12R-Cs2NaFeF6 (R-3m): calculated and measured properties

### Volume
| source | value | notes |
|---|---|---|
| PBE | 18.27 Å³/atom | calculated |
| expt. | 17.28 Å³/atom | diffraction |